r²SCAN run on Sc4BiAs2Te (#65) finished: mean atomic volume = 23 Å³/atom
GGA-PBEsol run on K2MoOF5 (#107) (remark: doubtful: two programs disagree under PBEsol) finished: mean atomic volume = 17 Å³/atom
GGA-PBEsol run on GaScAl2N4 (#8) finished: mean atomic volume = 9 Å³/atom
CHGNet 0.3.0 (machine-learned potential) run on In5Ga2Sb3As4 (#160), uniaxial strain ε = -1.2% along [0001] finished: mean atomic volume = 30 Å³/atom
r²SCAN run on Y6BiO12 (#148), uniaxial strain ε = -1.6% along [0001] finished: mean atomic volume = 14 Å³/atom
HSE06 run on In2Te (C2/m), -1.5% biaxial strain in the (001) plane finished: mean atomic volume = 30 Å³/atom
LDA run on CrIr3 (#221), -1.5% biaxial strain parallel to (110) finished: mean atomic volume = 13 Å³/atom
SevenNet-0+D3(BJ) (machine-learned potential) run on GaSeI (#11) finished: mean atomic volume = 32 Å³/atom
vdW-DF2 run on Cs5RbCl2Br4 (#12) finished: mean atomic volume = 47 Å³/atom
PET-MAD-S 1.6 (machine-learned potential) run on ZrVPb (#139) finished: mean atomic volume = 21 Å³/atom
PET-OMAD-S (machine-learned potential) run on B2 VRu finished: mean atomic volume = 13 Å³/atom; vs measured: volume = 13.50 Å³/atom (diffraction)
WC run on Li2CdI4 (C2/m) finished: mean atomic volume = 33 Å³/atom
GGA-PBEsol run on BaSrCa2Bi2O (I4mm) finished: mean atomic volume = 29 Å³/atom
LDA run on Ti3VSi4 (#47) finished: mean atomic volume = 13 Å³/atom
GGA-PBEsol run on ordered Hf0.75Ti0.25P (#156), under 7.5 GPa finished: mean atomic volume = 16 Å³/atom
vdW-DF-cx run on V2In (#139), uniaxial strain ε = -1.5% along [001] finished: mean atomic volume = 16 Å³/atom